TaW(110) surface (Pm-3m), 4.6 Å film
functional: WC
remark: doubtful: it includes the strain energy of another functional's geometry
E_surf: 3.10 J m⁻²

cristobalite SiO2 (P41212)
functional: non-SCC DFTB (tight binding)
volume: 13.5 Å^3/atom
experimental value: volume 14.27 Å³/atom (296 K, diffraction)

InGa2As3 (Imm2)
functional: r2SCAN
volume: 24.5 Å^3/atom

YHO2 (Pmn21)
functional: MACE-MPA-0 (machine-learned potential)
ΔH_f: -2.79 eV atom⁻¹

FeNiB(110) surface (Fmmm), 7.1 Å film
functional: LDA
vacuum work function: 4.93 eV

KInTe2 (I4/mcm), (101) surface, 8.5 Å film
functional: PBE
E_surf: 0.29 J m⁻²

Pt5InP (P4/mmm), Cd substituting for In, 1 in 4
functional: PBEsol
energy of substitution: 0.58 eV

PdSeS (Pca21), neutral S antisite on the Se site, 24-atom cell, from the pure elements
functional: rev-vdW-DF2
ΔE_f: -0.18 eV

SrCaSi (Pnma), neutral vacancy on the Sr sublattice, 24-atom cell, from the pure elements
functional: PBEsol
remark: doubtful
ΔE_f: 2.83 eV

FeCo3B2(110) surface (Fmm2), 5.5 Å film
functional: r2SCAN
near-Fermi-level density of states (DOS, window half-width ≈ 0.2 eV): 0.592 states/eV per atom
DOS spin polarization near E_F: -44.89 %
largest atomic spin magnetic moment: 2.852 μB

HfNi2GaAs(100) surface (I4mm), 3.8 Å film
functional: PBEsol
near-Fermi-level density of states (DOS, window half-width ≈ 0.2 eV): 0.578 states/eV per atom

Fe2Co2PdPtMn2 (R3m)
functional: PBEsol
calculated band-gap energy: 0.00 eV